compound & symmetry & system & theory & average volume per atom [Å³/atom] & measured \\
\hline
copper zinc tin sulphide (Cu$_{2}$ZnSnS$_{4}$) & I$\bar{4}$2m, no. 121 & +2.4% biaxial strain in the (100) plane & MACE-MPA-0 (machine-learned potential) & 21 & unstrained Cu2ZnSnS4 (I-4): volume 20.02 Å³/atom (293 K, diffraction) \\
NbTa$_{2}$Si$_{6}$ & C222, no. 21 & +1.6% biaxial strain in the (100) plane & PET-OMat-S (machine-learned potential) & 15 & - \\
Sb2GaP3 & P-6m2 & - & DFT (PBEsol) & 25 & - \\
B2SbAs & P-4m2 & - & RPBE & 16 & - \\